First-principles data

We ran PET-OMat-S (machine-learned potential) on Np2Te5 in P42/nmc and found that its G_Hill is 25.04 GPa, its Hill-averaged Young's modulus is 65.41 GPa, its elastic modulus C11 is 136.3 GPa, its elastic modulus C12 is 18.47 GPa, its elastic modulus C13 is 28.40 GPa and its elastic modulus C33 is 89.24 GPa.

When ordered Cs0.5Rb0.5O in C2/c is calculated with HSE06 hybrid DFT, the electron band mass is 1.24 m₀.

When Sn3AgAu4Sr2 in P-4m2 ((001) in-plane biaxial strain of +1%) is calculated with DFT (PBEsol), the N(E) within ~0.2 eV of EF is 0.358 states/eV per atom, the E(ε) − E(0) is 0.848 meV per atom and the mean biaxial stress (tension positive) is 0.610 GPa.

When CuPt3Ge6 in R-3m (under uniaxial strain of +3% in the [0001] direction) is calculated with MACE-MPA-0 (machine-learned potential), the E(ε) − E(0) is 6.202 meV per atom and the applied uniaxial stress (σ > 0 for tension) is 3.621 GPa.

In experiments on unstrained Bi4CsTe6 (C2/m), the band gap is 0.1 eV (powder, 295 K, infrared diffuse reflectance). When Bi4CsTe6 in C2/m ((100) in-plane biaxial strain of +1%) is calculated with HSEsol, the calculated band gap is 0.79 eV.

Experiment gives unstrained HfSrO3 (cubic perovskite, Pm-3m) a band gap of 6.1 eV. When HfSrO3 in Cmcm (under uniaxial strain of -2% in the [100] direction) is calculated with GLLB-SC, the calculated band gap is 7.58 eV.

When FeTiSb in P6_3mc is calculated with SevenNet-0 (machine-learned potential) (remark: doubtful: it relaxed to a cell whose proportions differ from the given one's by over 8%), the G_Hill is 27.39 GPa, the Hill-averaged Young's modulus is 76.62 GPa, the elastic modulus C11 is 162.7 GPa, the elastic modulus C12 is 132.5 GPa, the elastic modulus C13 is 93.30 GPa and the elastic modulus C33 is 173.4 GPa.

We ran HSE06 hybrid DFT on Zn4NiLu in F-43m and found that its V/N is 15.7 A^3/atom.

When MgIr2N6 in Cmmm is calculated with MS1 (remark: doubtful: it includes the strain energy of another functional's geometry), the formation energy from the elements is 1.11 eV/atom.

When Ru7W6 in R-3m is calculated with DFT (PBEsol), the elastic modulus C33 is 552.9 GPa, the elastic modulus C44 is 91.46 GPa, the Hill-averaged Poisson ratio is 0.437, the isotropic aggregate VP is 4.950 km s⁻¹, the transverse wave speed cT in a polycrystalline solid is 1.654 km s⁻¹ and the ΘD (elastic) is 228.7 K.

We ran SevenNet-l3i5 (machine-learned potential) on Cu3PtRh3 in R3m and found that its elastic modulus C44 is 56.52 GPa, its Hill-averaged Poisson ratio is 0.354, its isotropic aggregate VP is 5.028 km s⁻¹, its transverse wave speed cT in a polycrystalline solid is 2.388 km s⁻¹ and its ΘD (elastic) is 334.3 K.

We ran MS-PBEl on BiBaF6 in C2/m (at the lattice parameters of CaBiF6) and found that its N(E) within ~0.2 eV of EF is 0.534 states/eV per atom.

We ran B3LYP on ordered Pb2CdSe2.5Te0.5 in P-3m1 and found that its calculated minimum vertical band gap is 1.447 eV.

When stillwellite-type PbBPO5 (at 1.5 GPa) is calculated with r²SCANh, the calculated minimum vertical band gap is 6.061 eV.

When TiPdGe in P-6m2 is calculated with OFR2 (remark: doubtful), the average band velocity magnitude at EF is 3.112 10⁵ m/s.

We ran HSE06 hybrid DFT on Pt2La3Ge2 in Immm (at the lattice parameters of La3Ni2Ge2) and found that its calculated band gap is 0.00 eV.

When Cu in Fm-3m (+3% uniaxial strain along [001], other dimensions held) is calculated with DFT-LDA, the N(E) within ~0.2 eV of EF is 0.292 states/eV per atom, the average band velocity magnitude at EF is 11.09 10⁵ m/s, the E(ε) − E(0) is 6.325 meV per atom and the applied uniaxial stress (σ > 0 for tension) is 6.323 GPa.

We ran DFT (PBEsol) on Nb2VPt in P42/mmc (spins alternating (110) planes) and found that its crystallographic density Dx is 11.29 g/cm³ and its mean NN distance is 2.572 angstrom.

We ran G0W0+BSE on PF3 in Ama2 ((100) in-plane biaxial strain of +0.75%) and found that its electron–hole binding energy of the lowest direct excitonic state is 2.895 eV, its photon energy of the first optically allowed exciton resonance is 7.588 eV and its BSE refractive index at 589 nm is 1.395.

When MoF6 in Im-3m (at 6 GPa) is calculated with GW (G0W0 from PBE), the calculated band gap is 8.07 eV.

We ran AM05 on Co3WSi5 in I-4m2 and found that its formation energy from the elements is -0.48 eV/atom.

When Ba4Pd2Au in R-3m is calculated with DFT (PBEsol), the calculated band gap is 0.00 eV.

When SnSr3Se in Pm-3m is calculated with PET-MAD-S 1.6 (machine-learned potential), the bulk modulus K is 37 GPa.

We ran DFT (PBEsol) on ordered Hg0.75Cd0.25S in P-43m and found that its reflectivity at 589 nm is 27.11 %, its index of refraction n for 589 nm light is 2.998, its optical constant k at λ = 589 nm is 0.684, its index of refraction n for 193 nm light is 2.103 and its optical constant k at λ = 193 nm is 1.376.